At the DFT-PBE level, NiAs-type MgTe shows a computed energy gap of 0.85 eV. In the lab, MgTe (phase not stated) shows a band gap of 3.49 eV. At the DFT-PBE level, the (010) surface of α-PbF2 (space group Pnma) (3.9 Å film) shows a computed energy gap of 4.49 eV. When bulk PbF2 (phase not stated) is measured, the band gap is 5.8 eV (300 K). At the DFT-PBE level, a (111)-oriented film of FeNi3 (~10 Å thick, outermost Ni replaced by Pd) shows a computed energy gap of 0.00 eV. According to BLYP, GaBi (space group P4/nmm) has a computed energy gap of 0.00 eV. At the HSE06@PBE level, Te2GeO6(010) surface (space group P21/c, monoclinic) (6.9-Å-thick slab) shows a computed energy gap of 3.73 eV. According to DFT-PBE, SnBa2O4(001) surface (space group I4/mmm, tetragonal) (6.7-Å-thick slab) has a computed energy gap of 2.13 eV. At the HSE03 level, SnPbSSe(11-20) surface (space group R3m, rhombohedral) (4.3-Å-thick slab) shows a computed energy gap of 1.79 eV. According to PBE+D3, Al2Ga8As3PSb6 (space group P1, triclinic) (remark: doubtful: the gap is so narrow that the bands may be crossed or inverted) has a computed energy gap of 0.12 eV. At the DFT-PBEsol level, a (001)-oriented film of ZrHfO4 (t_film ≈ 7 Å, surface ∥ parent {100}_tet, Se replacing the outermost O) shows a computed energy gap of 0.00 eV. At the r2SCAN+rVV10 level, BiSbSTe2 (space group Cm) shows a computed energy gap of 0.71 eV. According to PBEsol0, Sn3Zr2HfN8 (space group C2/m, monoclinic) has a computed energy gap of 1.82 eV. At the DFT-PBEsol level, a (311) film of Au (about 12 Å thick, with Co for the outermost Au) shows a computed energy gap of 0.00 eV. According to PBE+D3(BJ), GeSiO4 (space group Pmn21, orthorhombic) has a computed energy gap of 3.04 eV. At the DFT-PBEsol level, the (010) surface of M'-YTaO4 (space group P2/c) (5.4 Å film) shows a computed energy gap of 4.69 eV. Measurements on YTaO4 (P2/c) find an optical gap of 5.1 eV (at an unstated temperature, from absorption and luminescence, on a powder). According to DFT-PBE, NbTaAsP(010) surface (space group Pc, monoclinic) (4.8-Å-thick slab) has a computed energy gap of 0.00 eV. At the DFT (r2SCAN) level, AlScGaInO6 (space group R3, rhombohedral) shows a computed energy gap of 3.94 eV.